DFT results

Pb2Se3 [No. 15] by DFT (PBEsol) (remark: doubtful: the gap is so narrow that the bands may be inverted) → directionally averaged hole effective mass (harmonic mean) 0.327 m₀
La5P4S [No. 71] by DFT (PBEsol) → density of states within about 0.2 eV of the Fermi energy 0.234 states/eV per atom, isotropic shear modulus μ (Hill approximation) 47.01 GPa, polycrystalline Young's modulus (Hill) 118.1 GPa, VRH Poisson's ratio 0.256, polycrystalline longitudinal sound velocity 5.168 km/s, shear sound speed (polycrystalline) 2.958 km/s
In5P4Sb [R3m] by r2SCAN+D3(BJ) (remark: doubtful: it includes the strain energy of another functional's geometry) → formation energy -0.29 eV per atom
C2Cl4N3P [No. 63], uniaxial strain ε = -1% along [001] by PET-OMat-S+D3(BJ) (machine-learned potential) → E_strain 0.150 meV per atom, uniaxial tensile stress (negative in compression) -0.261 GPa
B6As5Sb [No. 8], under biaxial strain of -2% in the (001) plane by HSE06 hybrid DFT → volume per atom 13.8 Å³/atom
AgGa6Sn [No. 38] by DFT (PBEsol) → density of states within about 0.4 eV of the Fermi energy 0.374 states/eV per atom
LaLuO3 [P3m1] by DFT (PBEsol) (remark: without LO-TO splitting) → maximum zone-center phonon frequency (no LO-TO splitting) 517 1/cm
ZnRh7 [No. 225] by r2SCAN meta-GGA → isotropic shear modulus μ (Hill approximation) 133.6 GPa, polycrystalline Young's modulus (Hill) 341.9 GPa, elastic constant C11 383.1 GPa, elastic constant C12 196.5 GPa, elastic constant C44 169.9 GPa, VRH Poisson's ratio 0.280
TiVO4 [No. 31] by r2SCAN meta-GGA → density of states within about 0.4 eV of the Fermi energy 0.248 states/eV per atom, spin polarization ratio near the Fermi energy 99.97 %, isotropic shear modulus μ (Hill approximation) 47.77 GPa, polycrystalline Young's modulus (Hill) 119.5 GPa, max. atomic spin moment ms 0.918 μB, VRH Poisson's ratio 0.250
C14H24Pb2 [No. 12] by r2SCAN meta-GGA → theoretical Eg (direct) 4.643 eV
NpPd2Si2 [No. 139] by r2SCAN meta-GGA (remark: not the ground state) → formation energy -0.81 eV per atom
Ga2Al5Sb7 [No. 160], under biaxial strain of -1% in the (0001) plane by DFT (PBEsol) → volume per atom 28.7 Å³/atom
tetragonal copper nitroprusside (FeCuC5N6O), under biaxial strain of +0.8% in the (110) plane by PBEsol+DMFT → highest long-lived on-site d-electron moment in the paramagnetic (PM) phase 0.747 μB, largest unscreened (instantaneous) d-shell local moment 1.526 μB
ZrTiCu [P4/nmm] by DFT (PBEsol) → density of states within about 0.2 eV of the Fermi energy 0.674 states/eV per atom
NaSbV4O12 [P-1], +3% biaxial strain in the (001) plane by r2SCAN meta-GGA → theoretical Eg (direct) 1.740 eV
Sr3MoS6 [No. 12] by DFT-LDA (remark: doubtful: it relaxed to a cell whose proportions differ from the given one's by over 8%) → formation energy -1.60 eV per atom
C22H19NOSe [No. 1], pressure: 1 GPa by HSE06+D3(BJ) (remark: without LO-TO splitting) → maximum zone-center phonon frequency (no LO-TO splitting) 3245 1/cm
Mo4SeTe7 [No. 156], under biaxial strain of -3.6% in the (0001) plane by r2SCAN+rVV10 (remark: doubtful: two programs disagree under rev-vdW-DF2) → directionally averaged hole effective mass (harmonic mean) 0.969 m₀
C4H5N3O2 [No. 1], pressure: 8 GPa by rVV10 → volume per atom 7.4 Å³/atom [measured: C4H5N3O2 (P1) at ambient pressure: volume 9.69 Å³/atom (105 K, diffraction)]
La2Fe2O3S2 [No. 139] by r2SCAN meta-GGA (remark: doubtful: two programs disagree under PBEsol) → magnetic moment 0.89 Bohr magnetons per atom
AgCd2GaO4 [No. 5] by HSE06 hybrid DFT → theoretical VBM–CBM gap 1.10 eV
MnCu2SO6 [R3] by PBEsol+SOC (remark: doubtful) → density of states within about 0.2 eV of the Fermi energy 0.337 states/eV per atom, max. atomic spin moment ms 4.133 μB, largest orbital moment magnitude on any atom 0.070 μB
MgHfSi2O7 [No. 5] by r2SCAN meta-GGA → D_calc 4.925 g/cm3, average nearest-neighbor distance ⟨dNN⟩ 1.702 Å, a 6.496 Å, b lattice parameter 8.404 Å, c lattice constant 4.713 Å, lattice parameter β (conventional cell) 103.6 deg
Ba2PdF6 [I4/mmm] by r2SCAN meta-GGA (remark: doubtful: a missing or small moment may come from starting with too little spin, or none) → density of states within about 0.2 eV of the Fermi energy 0.159 states/eV per atom